Task: estimate the HSE result for the (11-20) surface of Y$_{3}$C$_{2}$ (space group R-3m) (5.4 Å film).
Answer: computed energy gap 0.00 eV

Task: estimate the rVV10 result for α2-Ti$_{3}$Al.
Answer: computed energy gap 0.00 eV
When it is measured, the band gap is 0 eV (metallic, no gap).

Q: What does HSE12s give for the (11-20) surface of SrCaAu$_{2}$Zn$_{2}$ (space group P-3m1) (9.0 Å film)?
A: The computed energy gap is 0.00 eV.

Q: What does HSE give for the (001) surface of HfPdAu2 (space group Pmmn) (20.0 Å film)?
A: The computed energy gap is 0.00 eV.

Q: What does r2SCAN+D3(BJ)+SOC give for a sheet of CaCdI4 (space group C2/m) (1 layer)?
A: The computed energy gap is 2.66 eV.

Task: estimate the PBEsol+DMFT result for CoPt (space group P4/nmm).
Answer: computed energy gap 0.00 eV
As measured, CoPt (P4/mmm) has a band gap of 0 eV (metallic, no gap).

Q: What does rVV10 give for a 2D form of SnSbTe$_{3}$ (space group P2$_{1}$/m) (1 layer)?
A: The computed energy gap is 0.00 eV.

Task: estimate the LDA result for the (11-20) surface of SrBeSbH (space group P3m1) (16.8 Å film).
Answer: computed energy gap 1.02 eV

Task: estimate the BLYP result for AgAu$_{4}$In (space group C2).
Answer: computed energy gap 0.00 eV

Task: estimate the r²SCAN result for the (110) surface of Nb$_{4}$W$_{3}$Mo$_{4}$ (space group C2/m) (8.9 Å film).
Answer: computed energy gap 0.00 eV

Q: What does HSE give for zircon-type ScAsO$_{4}$?
A: The computed energy gap is 5.85 eV.

Q: What does vdW-DF3-opt2 give for a 2D form of ScTeI (space group P3m1) (4 layers) (remark: doubtful: the gap is so narrow that the bands may be crossed or inverted)?
A: The computed energy gap is 0.07 eV.

Task: estimate the HISS result for a (100)-cut slab of Au$_{3}$SbBi$_{2}$ (about 14 Å thick ({11-20} on the underlying hexagonal axes), with Sn for the outermost Bi).
Answer: computed energy gap 0.00 eV

Task: estimate the MVS result for a (101)-cut slab of Ca$_{2}$ScPd$_{3}$ (about 10 Å thick (on the ordered crystal's own axes)).
Answer: computed energy gap 0.00 eV

Q: What does LDA give for KNaTa$_{2}$O$_{6}$ (space group P4/mmm)?
A: The computed energy gap is 2.11 eV.

Task: estimate the r2SCAN+D3(BJ) result for a 2D form of 4H-AgI (2 layers).
Answer: computed energy gap 2.22 eV
Experimentally, bulk AgI (phase not stated) has a band gap of 2.8 eV (298 K).

Task: estimate the HSE result for the (100) surface of ordered GaP$_{0.2}$Sb$_{0.8}$ (space group Imm2) (8.5 Å film).
Answer: computed energy gap 1.35 eV

Task: estimate the r²SCAN result for Pd$_{2}$Cu$_{4}$Ag (space group Cm).
Answer: computed energy gap 0.00 eV

Q: What does HSE give for the (11-20) surface of GdTlSe2 (space group R-3m) (6.2 Å film)?
A: The computed energy gap is 1.16 eV.

Q: What does HSEsol give for the (100) surface of HfZrMo (space group I4mm) (8.4 Å film)?
A: The computed energy gap is 0.00 eV.

Q: What does HSE03 give for the (101) surface of rutile VO2 (space group P42/mnm) (11.9 Å film)?
A: The computed energy gap is 0.00 eV.
As measured, bulk VO2 (monoclinic M1, P21/c) has a band gap of 0.6 eV.

Task: estimate the HSE result for the (100) surface of TiPt8 (space group I4/mmm) (8.3 Å film).
Answer: computed energy gap 0.00 eV

Q: What does r²SCAN give for the (001) surface of CaLaSi$_{2}$ (space group Cmcm) (9.8 Å film)?
A: The computed energy gap is 0.00 eV.

Q: What does HSE give for BaInGaO$_{4}$ (space group Imma)?
A: The computed energy gap is 2.90 eV.